Simulation summary

Formula	Space group	System	Method	Remark	Result	measured
PbTi9Si2C6	P63/mmc	-	DFT-r2SCAN	-	ρ 5.63 g cm⁻³; decomposition energy (negative if stable) 13 meV atom⁻¹; cohesive energy 6.43 eV per atom; electronic density of states at the Fermi level N(EF) 0.35 per eV per atom	-
Co2CuO3	R3m	-	r²SCAN+U	-	modulus of rigidity (G) 55 GPa; elastic modulus (E) 146 GPa	-
W2B(112)	I4/mcm	-	DFT-PBEsol	-	surface energy 3.73 J m⁻²	-
SbSiSe4	C2/m	-	r²SCAN+rVV10	-	mean atomic volume 27.6 Å3/atom	-
RuBi2O7	C2/c	-	r²SCAN+rVV10	-	mean atomic volume 16.0 Å3/atom	-
Fe2Mo	Fd-3m	-	DFT-r2SCAN	-	maximum local magnetic moment 2.67 μB; volume magnetization μ0M 1.59 T; abs((N_↑ − N_↓)/(N_↑ + N_↓)) at EF 31 %; energy of the lowest non-ferromagnetic order relative to the ferromagnetic state 33.7 meV per magnetic atom	-
CuFeC2O6	C2/m	-	r²SCAN+U+rVV10	-	enthalpy of formation -1.30 eV per atom	-
Hf2B	P-3m1	-	DFT-r2SCAN	-	net magnetic moment μ 0.00 μB/atom	-
Zn2Co3MnMoHf	Pmm2	-	DFT-r2SCAN	-	ρ 9.87 g cm⁻³; cohesive energy 4.12 eV per atom; electronic density of states at the Fermi level N(EF) 0.414 per eV per atom	-
IrCuO4	Cmmm	-	DFT-r2SCAN	-	enthalpy of formation -0.74 eV per atom	-
Nb4Ta19CrS16	Pm	double counting: fixed, bands: pbesol, kelvin: 600	PBEsol+DMFT at 600 K with a fixed double counting, paramagnetic	-	DMFT-calculated electronic gap of the paramagnet 0.0 eV; DMFT mass enhancement 1.16; γ_DMFT per f.u. 27.5 mJ/(mol K²); DMFT local moment m_loc on long timescales 0.72 μB; DMFT instantaneous local magnetic moment 2.17 μB	-
CuSe4S2Br2(111)	P-1	-	r²SCAN+rVV10	-	surface energy 0.18 J m⁻²	-
Ni3Co3Mo	P21/m	-	DFT-r2SCAN	-	ρ 9.50 g cm⁻³; decomposition energy (negative if stable) 35 meV atom⁻¹; cohesive energy 4.82 eV per atom; electronic density of states at the Fermi level N(EF) 0.82 per eV per atom	-
Sn3O2	P4/nmm	-	r²SCAN+rVV10	-	ρ 6.64 g cm⁻³; decomposition energy (negative if stable) 136 meV atom⁻¹; cohesive energy 4.25 eV per atom; electronic density of states at the Fermi level N(EF) 0.25 per eV per atom	-
V2Nb3Te4	C2/m	-	DFT-r2SCAN	-	bulk modulus 55 GPa	-
NiNb3Si2	Pmc21	-	DFT-r2SCAN	-	ρ 7.21 g cm⁻³; decomposition energy (negative if stable) 128 meV atom⁻¹; cohesive energy 6.13 eV per atom; electronic density of states at the Fermi level N(EF) 0.89 per eV per atom	-
SnInBSe5	P3	-	r²SCAN+rVV10	-	mean atomic volume 23.8 Å3/atom	-
CaCu2B2O6	I-42m	-	r²SCAN+U	-	ρ 3.77 g cm⁻³; decomposition energy (negative if stable) 48 meV atom⁻¹	-
AlF3	Pnma	-	DFT-r2SCAN	-	mean atomic volume 9.9 Å3/atom	AlF3 (R-3c): volume = 10.90 Å³/atom (diffraction)
Sc2FeCuO5	P-6m2	-	r²SCAN+U+rVV10	-	spin-spiral energy gain over the lowest collinear state 16.6 meV per magnetic atom; spin-spiral rotation angle per unit length 751 ° per nm; spin-spiral period length 2π/q 5 Å; canting angle from collinear alignment of the spin spiral's closest spins that rotate relative to each other 60 deg	-
CsK2As	Fm-3m	(111) surface	r²SCAN+rVV10	-	surface energy 0.28 J m⁻²	-
Pt5Ti3	Ibam	-	DFT-r2SCAN	-	enthalpy of formation -1.02 eV per atom	-
MgBaTe2	Pnma	-	diffusion Monte Carlo on cohesion (with LDA's fixed nodes, against r²SCAN+rVV10)	-	DMC correction to the cohesive energy -0.18 eV per atom	-
Pb2Mg3Na2(111)	P42/mcm	-	DFT-r2SCAN	-	surface energy 0.42 J m⁻²	-
Ru16TaSi15	Fm-3m	-	r²SCAN, from the Fermi surface	-	mean plasma frequency 3.90 eV	-
Cr3V13Ta4B16	Pmmm	-	DFT-r2SCAN	the magnetic order is undecided	net magnetic moment μ 0.02 μB/atom	-
ordered Zr0.25Ti0.75N	Cmmm	-	DFT-r2SCAN	-	enthalpy of formation -1.89 eV per atom	-
IrMn	I41/amd	-	DFT-r2SCAN	-	mean atomic volume 13.8 Å3/atom	IrMn (P4/mmm): volume = 13.53 Å³/atom (diffraction)
Nb2SrO5	P2/m	-	DFT-r2SCAN	-	enthalpy of formation -3.01 eV per atom	-
ScBiO4	P2/c	-	DFT-r2SCAN	-	net magnetic moment μ 0.00 μB/atom	-
VO(OH)	Pc	-	r²SCAN+U	-	stabilization energy of the best altermagnetic state over the best non-altermagnetic state -34.7 meV per magnetic atom	-
Rh3La5Se2(10-12)	P-3m1	-	DFT-r2SCAN	-	work function 2.63 eV	-